First-principles data

crystal; symmetry; system; theory; remark; result; lab value
tetragonal EuIrGe3; I4mm; -; BLYP; -; bulk modulus 73 GPa; bulk modulus 100 GPa (powder, 295 K, synchrotron XRD to 38 GPa in neon)
wurtzite beryllium monoxide; -; on the r2SCAN structure; LC-ωPBE; -; theoretical direct band gap 15.32 eV; band gap 10.6 eV (wurtzite)
orthorhombic LuNiSi3; Cmmm; -; RPBE; -; formation enthalpy -0.61 eV/atom; -
perovskite potassium trifluorocobaltate(II); -; -; PBE+U; the highest of several; zone-centre longitudinal optic mode frequency 474 cm⁻¹; -
tetragonal lithium yttrium tetrafluoride (LiYF4); I41/a; -; PBE+D3; -; maximum Gamma-point phonon wavenumber with the LO-TO correction 570 cm⁻¹; -
orthorhombic PbBiO2Cl; Cmcm; -; BEEF-vdW; -; formation enthalpy -1.35 eV/atom; -
monoclinic zinc tungsten oxide; -; -; rVV10; -; "single-crystal elastic constant C33 269 GPa; single-crystal elastic constant C44 62.9 GPa; single-crystal elastic constant C66 23.5 GPa"; -
L12 TaRh3; Pm-3m; -; optB86b-vdW; -; lattice parameter a 3.868 Å; a = 3.86 Å (L1_2)
L12 trinickel silicide; -; -; BLYP; -; net spin moment 0.00 Bohr magnetons per atom; -
Ca2Mg5Si8O22(OH)2; C2/m; -; r2SCAN+rVV10; -; volume 10.9 Å³/atom; volume 11.04 Å³/atom (diffraction)
monoclinic double perovskite Sr2YbNbO6; -; -; revPBE; -; volume 14.5 Å³/atom; volume 13.83 Å³/atom (295 K, diffraction)
A15 V3Sn; Pm-3n; -; r2SCAN+D3; -; V spin moment 1.42 μ_B; -
braunite (Mn7SiO12); -; -; r2SCAN+rVV10; -; theoretical direct band gap 0.38 eV; -
triclinic strontium lithium aluminum nitride (LiSrAl3N4); P-1; -; vdW-DF3-opt2; -; formation enthalpy -1.35 eV/atom; -
orthorhombic chromium monoarsenide (CrAs); Pnma; -; PBE+D3; -; "Cr spin moment 1.90 μ_B; As spin moment 0.01 μ_B"; ordered moment 1.67 μB (MnP type, for Cr, double helix)
dolomite calcium magnesium dicarbonate; R-3; -; LDA, Reuss's bound, as under hydrostatic pressure; -; bulk modulus 103 GPa; bulk modulus 94.1 GPa (dolomite, single crystal, high-pressure single-crystal X-ray diffraction)
lacunar spinel AlV4S8; F-43m; -; GGA-PBE; -; lattice parameter a 9.717 Å; a = 9.656 Å (X-ray powder diffraction)
rocksalt europous oxide; -; -; vdW-DF3-opt2; -; bulk modulus 109 GPa; bulk modulus 107 GPa
karrooite (MgTi2O5); Cmcm; -; HSE06; -; theoretical direct band gap 4.59 eV; band gap 3.6 eV (298 K)
c-diindium trioxide; -; -; MS2; -; bulk modulus 162 GPa; bulk modulus 184 GPa (powder, synchrotron XRD in diamond anvil cell at room temperature)
hexagonal Ti2CS; P63/mmc; -; rev-vdW-DF2; -; "lattice parameter a 3.188 Å; lattice parameter c 11.214 Å"; a = 3.205, c = 11.19 Å (300 K, powder XRD)
cubic potassium trifluoromanganate; -; -; r2SCAN+rVV10; -; formation enthalpy -3.03 eV/atom; -
trigonal Mn4Nb2O9; P-3c1; -; HSE06; -; ε(0) 18.6; static permittivity 16 (ordered corundum-type, ceramic, at microwave frequencies)
Ni3V2O8; Cmce; -; BEEF-vdW; -; net spin moment 0.15 Bohr magnetons per atom; -